{"formula": "CuB₂O₄", "sg": "I-42d, No. 122", "xc": "revPBE", "remark": "of the electrons alone, at long wavelengths", "refractive index": 2.23, "birefringence": 0.178, "observed": "refractive index = 1.75 (at 589 nm), size of the birefringence = 0.0031 (at 800 nm, 293 K, static birefringence at the 1.55 eV probe energy)"}
{"formula": "hexagonal CrH", "xc": "r2SCAN", "isotropic shear modulus [GPa]": 98.9, "isotropic Young's modulus [GPa]": 213, "isotropic Poisson's ratio": 0.0773, "elastic constant C11 [GPa]": 206, "elastic constant C12 [GPa]": 4.4, "elastic constant C13 [GPa]": 34.6}
{"formula": "CsCuZrS₃", "sg": "Cmcm, No. 63", "xc": "optB88-vdW", "lattice constant a [Å]": 3.790, "lattice constant b [Å]": 15.344, "lattice constant c [Å]": 9.862, "observed": "a = 3.781 Å (single crystal, 293 K, single-crystal X-ray diffraction, on the paper's own axes)"}
{"formula": "NaCrSi₂O₆ pyroxene", "xc": "vdW-DF-cx", "remark": "in its own antiferromagnetic order", "magnetic moment [μB/atom]": 0.00}
{"formula": "Nb₅Ga₃", "sg": "I4/mcm, No. 140", "xc": "HSE06+D3", "formation energy [eV/atom]": -0.48, "observed": "formation enthalpy = -212 kJ/mol (powder, high-temperature direct synthesis calorimetry)"}
{"formula": "green phase BaTm₂CuO₅", "xc": "r2SCAN+D4", "formation energy [eV/atom]": -3.11}
{"formula": "Ce₇Ni₃", "sg": "P6₃mc, No. 186", "xc": "vdW-DF-cx", "remark": "it relaxed far from the starting structure", "spin moment of Ce [μB]": 0.00}
{"formula": "BiMn2O5", "sg": "Pbam", "xc": "PBEsol", "remark": "in its own antiferromagnetic order", "magnetic moment [μB/atom]": 0.00}
{"formula": "ThOS", "sg": "P4/nmm", "xc": "PBE0", "calculated band gap [eV]": 2.69, "observed": "band gap = 2.22 eV (single crystal, single-crystal optical absorption)"}
{"formula": "CsCl-type ScAg", "xc": "vdW-DF2", "lattice constant a [Å]": 3.507, "observed": "a = 3.412 Å (CsCl type, 298 K)"}
{"formula": "stibnite Sb₂S₃", "xc": "r2SCAN+D3", "remark": "the highest polar mode's", "TO phonon at Γ [cm⁻¹]": 346}
{"formula": "chalcopyrite ZnSnSb₂", "xc": "HSEsol", "formation energy [eV/atom]": -0.10}
{"formula": "NaCl-type LaTe", "xc": "AM05", "volume [Å³/atom]": 32.7, "observed": "volume = 33.32 Å³/atom (diffraction)"}
{"formula": "Sc₅Ge₃", "sg": "P6₃/mcm, No. 193", "xc": "revTPSS", "volume [Å³/atom]": 19.8}
{"formula": "cubic perovskite CaTiO₃", "xc": "HSE06+D3", "lattice constant a [Å]": 3.811, "observed": "a = 3.81 Å (E2_1 (perovskite type), listed as cubic, diffraction)"}
{"formula": "spinel HgCr₂S₄", "xc": "r2SCAN+D4", "volume [Å³/atom]": 19.2}
{"formula": "cubic SiAs₂", "xc": "AM05", "lattice constant a [Å]": 6.010, "observed": "a = 6.023 Å (diffraction)"}
{"formula": "potassium red bronze (KMo₃O₉)", "xc": "LDA", "formation energy [eV/atom]": -2.29}
{"formula": "BaV₂O₆·H₂O", "sg": "P2₁2₁2₁, No. 19", "xc": "PBE+U", "calculated band gap [eV]": 3.19}
{"formula": "Gd₅Si₃", "sg": "P6₃/mcm, No. 193", "xc": "PBE", "formation energy [eV/atom]": -0.67}
{"formula": "Pd₂Si", "sg": "P-62m, No. 189", "xc": "optB86b-vdW", "volume [Å³/atom]": 14.2, "observed": "volume = 13.94 Å³/atom (diffraction)"}
{"formula": "Rb2ZrF6", "sg": "P-3m1", "xc": "r2SCANh", "calculated band gap [eV]": 8.78}
{"formula": "InBr", "sg": "Cmcm, No. 63", "xc": "PBEsol", "lattice constant a [Å]": 4.470, "lattice constant b [Å]": 12.026, "lattice constant c [Å]": 4.496, "observed": "a = 4.46, b = 12.39, c = 4.73 Å (diffraction, on the paper's own axes)"}
{"formula": "AlAs", "xc": "revPBE+D3", "electronic permittivity": 9.06, "observed": "electronic permittivity = 8.16 (sphalerite, extrapolated to high frequency)"}